Computed values

compound; symmetry; case; functional; remark; result; measured
tetragonal MoSi2; -; -; DFT-r2SCAN; -; formation enthalpy -0.47 eV/atom; formation enthalpy = -130 kJ/mol
O4Sn2Th; I4/mmm; -; DFT-HSE06; -; computed min. direct gap 2.27 eV; -
CoFeF6; P-1; transition: Curie; r²SCAN+U fit to orders, Monte Carlo; -; TC (energy-mapping method) 405 K; -
CsCu2CrSe4; Ama2; -; DFT-r2SCAN; -; "volumetric mass density 4.85 g/cm3; decomposition energy (negative if stable) 40 meV per atom; atomisation energy per atom 3.42 eV/atom; DOS at the Fermi level 0.38 per eV per atom"; -
I2Pb; P-3m1; -; DFT-PBE; -; cell volume per atom 49.5 Å3/atom; volume = 41.79 Å³/atom (diffraction)
Ra2MnO4; Fmm2; -; r²SCAN+rVV10; -; net spin moment 0.00 μB/atom; -
CrLiO4Ti; Pmc2_1; element: Li; r²SCAN+U; -; computed Eg (Li fully extracted) 0.86 eV; -
Li2BeO2; Iba2; -; DFT-HSE06; -; computed min. direct gap 8.06 eV; -
CdO6Pt3; Cmmm; -; DFT-r2SCAN; -; net spin moment 0.00 μB/atom; -
B2EuO6Zr; R-3; -; DFT-r2SCAN; the magnetic order is undecided; "maximum local magnetic moment 6.77 μB; magnetization 0.67 T; magnetic energy difference ΔE = E_other − EFM (lowest-energy other order) 1 meV per magnetic atom"; -
AlMg2ScSe5; P3m1; -; r²SCAN+rVV10; -; formation enthalpy -1.47 eV/atom; -
Mn2O6RuTi; P-1; -; r²SCAN+U; -; "maximum local magnetic moment 4.06 μB; magnetization 0.86 T; absolute spin polarisation at the Fermi level 100 %; magnetic energy difference ΔE = E_other − EFM (lowest-energy other order) 7.5 meV per magnetic atom"; -
BrORb3; Pm-3m; -; DFT-r2SCAN; -; "volumetric mass density 3.56 g/cm3; decomposition energy (negative if stable) 19 meV per atom; atomisation energy per atom 2.71 eV/atom"; -
La2SnTe3; P-4m2; -; r²SCAN+rVV10; -; cell volume per atom 31.6 Å3/atom; -
NbOBr2Cl; C2; -; r²SCAN+rVV10; -; net spin moment 0.00 μB/atom; -
KTi2F6; P4/nmm; -; r²SCAN+U; -; cell volume per atom 15.2 Å3/atom; -
Ba2CoInO5; Imma; -; r²SCAN+U; -; net spin moment 0.00 μB/atom; -
Ge6La2Y; Pmm2; -; DFT-r2SCAN; -; cell volume per atom 23.2 Å3/atom; -
Li3O4Ta; C2/m; -; DFT-r2SCAN; -; "volumetric mass density 5.92 g/cm3; atomisation energy per atom 5.66 eV/atom"; -
CsF7Mo2; P4/mmm; transition: Néel; r²SCAN+U fit to orders, mean field; -; mean-field Néel temperature T_N from energy mapping 272 K; -
Ge2LiLuO6; P-31c; compare: mixture; DFT-PBE; -; "V_atom (PBE) 10.48 Å3/atom; ΔEf (PBE) -2.182 eV/atom"; -
Gd2Mg3Au5; R-3m; -; r²SCAN+rVV10; -; net spin moment 0.00 μB/atom; -
Ca2MnO5Tl; Ima2; -; r²SCAN+U; -; net spin moment 0.00 μB/atom; -
AlCo2Na3O6; P-3m1; -; DFT-r2SCAN; -; "volumetric mass density 4.60 g/cm3; decomposition energy (negative if stable) 10 meV per atom; atomisation energy per atom 4.76 eV/atom"; -